DFT results

Q: What does MS-PBEl give for Rh2Ga2Sn (P-3m1)?
A: The average volume per atom is 17 A^3/atom.

Q: What does TM give for C15 Co$_2$Zr (Fd$\bar{3}$m, #227) (-0.8% strain applied along the [001] axis)?
A: The average volume per atom is 13 A^3/atom.
When unstrained Co2Zr (Fd-3m) is measured, the volume is 13.89 Å³/atom (diffraction).

Q: What does PET-OMat-S+D3(BJ) (machine-learned potential) give for ordered ScOBr$_{0.5}$I$_{0.5}$ (P4mm, #99)?
A: The average volume per atom is 19 A^3/atom.

Task: estimate the GGA-PBEsol result for Fr$_2$H$_3$Na (I4/mmm, #139).
Answer: average volume per atom 26 A^3/atom